DFT results

We ran r²SCAN-L on L12-ordered AgCu₃ and found that its atomic volume is 13 A^3/atom. When PtPd4Cu3 in Pmmm is calculated with EAM (force field), the atomic volume is 14 A^3/atom. We ran DFT-LDA on Ti3FeRh2 in P4/mmm and found that its atomic volume is 13 A^3/atom. We ran rVV10 on C₅H₁₁NO₅ in Cc (external pressure of 4 GPa) and found that its atomic volume is 7 A^3/atom. When C5H11NO5 (Cc) at ambient pressure is measured, the volume is 8.36 Å³/atom (122 K, diffraction). We ran DFT (PBEsol) on MgPd₂Y₃ in P4/mmm and found that its atomic volume is 23 A^3/atom. When stannite Cu2HgGeS4 in I-42m (-3% biaxial strain in the (110) plane) is calculated with MACE-MPA-0+D3(BJ) (machine-learned potential), the atomic volume is 19 A^3/atom. As measured, unstrained Cu2HgGeS4 (I-42m) has a volume of 19.84 Å³/atom (diffraction). We ran DFT-LDA on Na₂HI in P4/mmm and found that its atomic volume is 26 A^3/atom. We ran DFT (PBEsol) on AgNb₅ in Cmmm (uniaxial [001] strain of +1.6%) and found that its atomic volume is 17 A^3/atom. When C7H5Br2NO2 in P-1 (at 3 GPa) is calculated with r²SCAN+D3(BJ), the atomic volume is 10 A^3/atom. As measured, C7H5Br2NO2 (P-1) at ambient pressure has a volume of 12.35 Å³/atom (293 K, diffraction). We ran DFT (PBEsol) on Hg₄PbSSe₄ in R3m and found that its atomic volume is 23 A^3/atom. We ran HSE06 hybrid DFT on ZnSrSi₂O₆ in R3̄ and found that its atomic volume is 12 A^3/atom. When Ga₄AlNP₄ in P1 (-2.4% biaxial strain parallel to (001)) is calculated with r2SCAN meta-GGA, the atomic volume is 18 A^3/atom. We ran r2SCAN meta-GGA on CuBC₄N₄ in P4̄3m and found that its atomic volume is 16 A^3/atom. We ran r²SCAN+rVV10+SOC on Ga₂Te₂ClBr in Cm and found that its atomic volume is 32 A^3/atom. When C₆I₆ in P2₁/c is calculated with HSE06+D3, the atomic volume is 27 A^3/atom. In experiments on C6I6 (P21/c), the volume is 25.07 Å³/atom (100 K, diffraction). When TiSr₄Ba₂O₈ in I4/mmm is calculated with LAK, the atomic volume is 19 A^3/atom. When Ag3Sn in P63/mmc is calculated with DFT (PBEsol), the atomic volume is 18 A^3/atom. Experimentally, Ag3Sn (Pmmn) has a volume of 18.49 Å³/atom (diffraction). We ran DFT (PBEsol) on VSc₂AsO₈ in I4̄ (uniaxial [001] strain of -1%) and found that its atomic volume is 10 A^3/atom. When C₁₈H₁₉I₂FeN₆O₃S₂ in Cc is calculated with rVV10, the atomic volume is 12 A^3/atom. We ran DFT (PBEsol) on AlCsSe₃ in Cc and found that its atomic volume is 32 A^3/atom. We ran DFT (PBEsol) on Ag₂HgMg₃ in P4/mmm and found that its atomic volume is 18 A^3/atom. When GaPt₄Mg₃ in P4/mmm is calculated with DFT (PBEsol), the atomic volume is 15 A^3/atom. We ran Buckingham (force field) on brookite (TiO₂) and found that its atomic volume is 11 A^3/atom. Measurements on TiO2 (Pbca) find a volume of 10.72 Å³/atom (diffraction). We ran HSE06 hybrid DFT on HgAg₂GeS₂Se₂ in Fmm2 and found that its atomic volume is 25 A^3/atom.